DFT-PBE run on La3Ti2FeO9 (P4/mmm), at 16 GPa finished: volume = 11.2 Å3/atom
PET-OMat-S (machine-learned potential) run on WP2 (C2/m), -1% biaxial strain in the (001) plane finished: volume = 14.7 Å3/atom [experiment: unstrained WP2 (C2/m): volume 14.60 Å³/atom (diffraction)]
DFT-PBEsol run on Pt4GeSi (P-6m2) finished: volume = 14.9 Å3/atom
DFT (LDA) run on GeSi2O6 (C2), -1.6% uniaxial deformation along [001] finished: volume = 12.0 Å3/atom
MACE-MPA-0 (machine-learned potential) run on tungsten molybdenum oxide WMoO6 (P4cc), (001) plane strained biaxially by -2.4% finished: volume = 14.0 Å3/atom
DFT-PBE run on cubic BaZrO3, (111) plane strained biaxially by +1% finished: volume = 15.3 Å3/atom [experiment: unstrained BaZrO3 (Pm-3m): volume 14.73 Å³/atom (diffraction)]
DFT-PBE run on CsLiClBr (R3m) finished: volume = 31.1 Å3/atom
DFT-PBEsol run on magnesium cadmium zinc selenide Mg2CdZn5Se8 (R3m), (0001) plane strained biaxially by -3% finished: volume = 23.7 Å3/atom
PBE+D3(BJ) run on Al2SbP (P-6m2) finished: volume = 24.1 Å3/atom
DFT-PBE run on beta1-Ni3Si finished: volume = 10.8 Å3/atom
DFT-r2SCAN run on intermetallic Au3Pb (Pmmn) finished: volume = 21.3 Å3/atom
MACE-MPA-0 (machine-learned potential) run on GeSiO4 (C2) finished: volume = 16.5 Å3/atom
DFT-PBE run on YScO3 (Pm-3m) finished: volume = 13.0 Å3/atom
r²SCAN+SOC run on Al4PN3 (P-43m) finished: volume = 12.6 Å3/atom
DFT-PBE run on Ba2ZrTiO6 (Pmm2), +1% biaxial strain in the (010) plane finished: volume = 14.5 Å3/atom
DFT-PBE run on niobium titanium oxide NbTiO4 (I-4m2) finished: volume = 12.6 Å3/atom
PET-OMAD-S (machine-learned potential) run on intermetallic VMo4 (Fmmm) finished: volume = 14.9 Å3/atom
DFT-PBE run on anatase TiO2, -1.5% uniaxial deformation along [001] finished: volume = 11.6 Å3/atom [experiment: unstrained TiO2 (I41/amd): volume 11.36 Å³/atom (diffraction)]
DFT-PBEsol run on Sn3C2Ge (I-4m2), -1% uniaxial deformation along [110] finished: volume = 19.4 Å3/atom
DFT-PBEsol run on SnCdS2 (P4/mmm) finished: volume = 21.4 Å3/atom
Stillinger-Weber (force field) run on Cd4SSe2Te (Cm), -1% uniaxial strain along [010] finished: volume = 28.2 Å3/atom
PET-OMat-S (machine-learned potential) run on Ti2V2CN (I-4m2) finished: volume = 12.2 Å3/atom
DFT-r2SCAN run on gallium indium oxide GaIn3O6 (R-3) finished: volume = 12.4 Å3/atom
MACE-MPA-0 (machine-learned potential) run on sodium cobalt gallium oxide Na2CoGaO4 (P-3m1) finished: volume = 10.5 Å3/atom